First-principles data

compound  space group  theory  remark  result  experiment
orthorhombic Fe2Ni6P  Cmmm  DFT-LDA  the magnetic order is undecided  highest magnetic moment on any atom 2.48 Bohr magnetons; magnetic polarization J 0.00 T; magnitude of the spin polarisation P at the Fermi energy 0.00 %; lowest energy among non-FM spin configurations, referenced to FM -1 meV per magnetic atom  -
tetragonal Ba5Ge3O  P4/ncc  r²SCAN+rVV10  the magnetic order is undecided  highest magnetic moment on any atom 0.12 Bohr magnetons; magnetic polarization J 0.06 T; magnitude of the spin polarisation P at the Fermi energy 15 %  -
NaSc6N2  P-3m1  r2SCAN meta-GGA  the magnetic order is undecided  highest magnetic moment on any atom 0.48 Bohr magnetons; magnetic polarization J 0.15 T; magnitude of the spin polarisation P at the Fermi energy 0.00 %; lowest energy among non-FM spin configurations, referenced to FM 0.0 meV per magnetic atom  -
SrW2O6  C2/m  r²SCAN+U  the magnetic order is undecided  highest magnetic moment on any atom 0.45 Bohr magnetons; magnetic polarization J 0.18 T; lowest energy among non-FM spin configurations, referenced to FM 0.0 meV per magnetic atom  -
cubic Mn4GeSe8  F-43m  r2SCAN meta-GGA  -  highest magnetic moment on any atom 3.81 Bohr magnetons; magnetic polarization J 0.60 T; magnitude of the spin polarisation P at the Fermi energy 66 %; lowest energy among non-FM spin configurations, referenced to FM 35 meV per magnetic atom  -
Hf2CoPt5  Amm2  r2SCAN meta-GGA  -  highest magnetic moment on any atom 1.79 Bohr magnetons; magnetic polarization J 0.15 T; magnitude of the spin polarisation P at the Fermi energy 40 %; lowest energy among non-FM spin configurations, referenced to FM 10 meV per magnetic atom  -
PdCr2O6  P42/mnm  r2SCAN meta-GGA  -  highest magnetic moment on any atom 1.66 Bohr magnetons; magnetic polarization J 0.00 T; magnitude of the spin polarisation P at the Fermi energy 0.00 %; lowest energy among non-FM spin configurations, referenced to FM -6 meV per magnetic atom  -
CeSc2In9(BO3)12  P312  r2SCAN meta-GGA  the magnetic order is undecided  highest magnetic moment on any atom 0.96 Bohr magnetons; magnetic polarization J 0.02 T; lowest energy among non-FM spin configurations, referenced to FM 0.0 meV per magnetic atom  -
cubic Ag2Pt2O7  Fd-3m  r2SCAN meta-GGA  -  highest magnetic moment on any atom 0.14 Bohr magnetons; magnetic polarization J 0.09 T; magnitude of the spin polarisation P at the Fermi energy 68 %; lowest energy among non-FM spin configurations, referenced to FM 20 meV per magnetic atom  -
rhombohedral ScZrNbAl3  R3m  r2SCAN meta-GGA  -  highest magnetic moment on any atom 0.29 Bohr magnetons; magnetic polarization J 0.00 T; magnitude of the spin polarisation P at the Fermi energy 0.00 %; lowest energy among non-FM spin configurations, referenced to FM -5 meV per magnetic atom  -
pyrochlore Pb2Ru2O7  -  r2SCAN meta-GGA  the magnetic order is undecided  highest magnetic moment on any atom 0.96 Bohr magnetons; magnetic polarization J 0.00 T; magnitude of the spin polarisation P at the Fermi energy 0.00 %  -
orthorhombic V3Co2B4  Immm  r2SCAN meta-GGA  -  highest magnetic moment on any atom 1.54 Bohr magnetons; magnetic polarization J 0.00 T; magnitude of the spin polarisation P at the Fermi energy 0.00 %; lowest energy among non-FM spin configurations, referenced to FM -5 meV per magnetic atom  -
orthorhombic Tb3Co2Ge3  Cmcm  r2SCAN meta-GGA  4f moments left out  highest magnetic moment on any atom 1.33 Bohr magnetons; magnetic polarization J 0.00 T; magnitude of the spin polarisation P at the Fermi energy 0.00 %; lowest energy among non-FM spin configurations, referenced to FM -7 meV per magnetic atom  -
hexagonal NaTa3N4  P63/mmc  r2SCAN meta-GGA  the magnetic order is undecided  highest magnetic moment on any atom 0.15 Bohr magnetons; magnetic polarization J 0.00 T; magnitude of the spin polarisation P at the Fermi energy 0.00 %; lowest energy among non-FM spin configurations, referenced to FM -2.1 meV per magnetic atom  -
orthorhombic Pd16Se3  C222  r2SCAN meta-GGA  the magnetic order is undecided  highest magnetic moment on any atom 0.31 Bohr magnetons; magnetic polarization J 0.10 T; magnitude of the spin polarisation P at the Fermi energy 47 %; lowest energy among non-FM spin configurations, referenced to FM 0.0 meV per magnetic atom  -
monoclinic NaGdCoWO6  P21  HSE06 hybrid DFT  -  highest magnetic moment on any atom 6.87 Bohr magnetons; magnetic polarization J 0.00 T; lowest energy among non-FM spin configurations, referenced to FM -2 meV per magnetic atom  -
hulsite (Fe3O2(BO3))  -  r²SCAN+U  the magnetic order is undecided  highest magnetic moment on any atom 4.01 Bohr magnetons; magnetic polarization J 0.00 T; lowest energy among non-FM spin configurations, referenced to FM -51 meV per magnetic atom  Fe3O2(BO3) (low-temperature charge-ordered ludwigite, doubled c, Pnma): ordered moment 3.9 μB (for Fe, 10 K, neutron powder diffraction)
Ta15V2In2  P4/mmm  r2SCAN meta-GGA  the magnetic order is undecided  highest magnetic moment on any atom 0.52 Bohr magnetons; magnetic polarization J 0.00 T; magnitude of the spin polarisation P at the Fermi energy 0.00 %; lowest energy among non-FM spin configurations, referenced to FM -2 meV per magnetic atom  -
V6CrIr  I4/mmm  r2SCAN meta-GGA  -  highest magnetic moment on any atom 0.89 Bohr magnetons; magnetic polarization J 0.00 T; magnitude of the spin polarisation P at the Fermi energy 0.00 %; lowest energy among non-FM spin configurations, referenced to FM -4 meV per magnetic atom  -
triclinic NiPtO3  P-1  r²SCAN+U  the magnetic order is undecided  highest magnetic moment on any atom 1.66 Bohr magnetons; magnetic polarization J 0.46 T; lowest energy among non-FM spin configurations, referenced to FM 0.0 meV per magnetic atom  -
monoclinic La3V2O7  C2/m  r2SCAN meta-GGA  -  highest magnetic moment on any atom 1.65 Bohr magnetons; magnetic polarization J 0.00 T; lowest energy among non-FM spin configurations, referenced to FM -44 meV per magnetic atom  -
tetragonal VSiO(PO4)2  P4/ncc  r²SCAN+U  the magnetic order is undecided  highest magnetic moment on any atom 0.73 Bohr magnetons; magnetic polarization J 0.00 T; lowest energy among non-FM spin configurations, referenced to FM 0.0 meV per magnetic atom  -
triclinic Fe17O18  P-1  r²SCAN+U+rVV10  -  highest magnetic moment on any atom 3.92 Bohr magnetons; magnetic polarization J 0.00 T; lowest energy among non-FM spin configurations, referenced to FM -53 meV per magnetic atom  -
orthorhombic Ba5P3  Pnma  r²SCAN+rVV10  the magnetic order is undecided  highest magnetic moment on any atom 0.08 Bohr magnetons; magnetic polarization J 0.04 T; magnitude of the spin polarisation P at the Fermi energy 53 %  -
tetragonal Rb2MnSnSe2S2  P-421m  r²SCAN+rVV10  -  highest magnetic moment on any atom 4.27 Bohr magnetons; magnetic polarization J 0.00 T; lowest energy among non-FM spin configurations, referenced to FM -11 meV per magnetic atom  -
orthorhombic CeCoC2  Amm2  r2SCAN meta-GGA  -  highest magnetic moment on any atom 0.58 Bohr magnetons; magnetic polarization J 0.00 T; magnitude of the spin polarisation P at the Fermi energy 0.00 %; lowest energy among non-FM spin configurations, referenced to FM -10 meV per magnetic atom  -
spinel CdCr2Se4  -  r2SCAN meta-GGA  -  highest magnetic moment on any atom 2.96 Bohr magnetons; magnetic polarization J 0.44 T; lowest energy among non-FM spin configurations, referenced to FM 17 meV per magnetic atom  saturation magnetisation 0.448 T (spinel, 4.2 K)
orthorhombic V6N5  Cmmm  r2SCAN meta-GGA  the magnetic order is undecided  highest magnetic moment on any atom 1.08 Bohr magnetons; magnetic polarization J 0.10 T; magnitude of the spin polarisation P at the Fermi energy 10 %  -
hexagonal La15Ge9O  P63mc  r2SCAN meta-GGA  the magnetic order is undecided  highest magnetic moment on any atom 0.11 Bohr magnetons; magnetic polarization J 0.04 T; magnitude of the spin polarisation P at the Fermi energy 20 %  -
monoclinic Cu15O16  C2/m  r2SCAN meta-GGA  -  highest magnetic moment on any atom 0.58 Bohr magnetons; magnetic polarization J 0.01 T; magnitude of the spin polarisation P at the Fermi energy 34 %  -
Al7Cr3Te14  P-3  r²SCAN+rVV10  the magnetic order is undecided  highest magnetic moment on any atom 3.42 Bohr magnetons; magnetic polarization J 0.16 T; magnitude of the spin polarisation P at the Fermi energy 100 %; lowest energy among non-FM spin configurations, referenced to FM 1 meV per magnetic atom  -
orthorhombic Mn4Pd2Ge3  Amm2  r2SCAN meta-GGA  -  highest magnetic moment on any atom 3.99 Bohr magnetons; magnetic polarization J 0.70 T; magnitude of the spin polarisation P at the Fermi energy 4 %; lowest energy among non-FM spin configurations, referenced to FM -4.2 meV per magnetic atom  -